First-principles data

According to MS-B86bl, cubic antiperovskite Ca3GeO in Pm-3m has a calculated maximum gap around the Fermi energy of 0.211 eV and a calculated HOMO-LUMO gap of 0.211 eV. Measurements on Ca3GeO (Imma) find an optical gap of 0.8 eV (from a Tauc plot for a direct gap, at room temperature, by diffuse reflectance, on a pressed powder). According to rSCAN, Ga at the Cd position (site 1 of 3) in Cd2 Mg1 Se3 in #12 (1/12 substitution) has a calculated maximum gap around the Fermi energy of 0.309 eV and a calculated HOMO-LUMO gap of 0.000 eV. According to DFT (PBEsol), Si at the P position in silver(I) phosphate in #2 (1/4 substitution) has a calculated maximum gap around the Fermi energy of 0.437 eV and a calculated HOMO-LUMO gap of 0.000 eV. At the HSE12 level, a neutral O vacancy (site 1 of 2) in LuSi2NbO8 in I-4 (60-atom cell) shows a calculated maximum gap around the Fermi energy of 2.340 eV and a calculated HOMO-LUMO gap of 2.311 eV. At the DFT (PBEsol) level, Sn substituting for Ta in M-YTaO4 in C2/c (1 in 4) shows a calculated maximum gap around the Fermi energy of 3.879 eV and a calculated HOMO-LUMO gap of 0.000 eV. In the lab, undoped YTaO4 (C2/c) shows a band gap of 5.0 eV (transmittance). According to HISS, Bi at the As position in silver thioarsenate in #31 (1/4 substitution) (remark: doubtful) has a calculated maximum gap around the Fermi energy of 1.607 eV. At the rVV10 level, Na at the Ga position in beta-gallium(II) sulfide in #194 (1/16 substitution) shows a calculated maximum gap around the Fermi energy of 0.452 eV and a calculated HOMO-LUMO gap of 0.452 eV. When undoped GaS (P63/mmc) is measured, the band gap is 2.55 eV (derivative of transmittance and reflectance spectra). At the DFT (r2SCAN) level, Zn6SSe5 in Pmm2 shows a calculated maximum gap around the Fermi energy of 1.923 eV and a calculated HOMO-LUMO gap of 1.923 eV.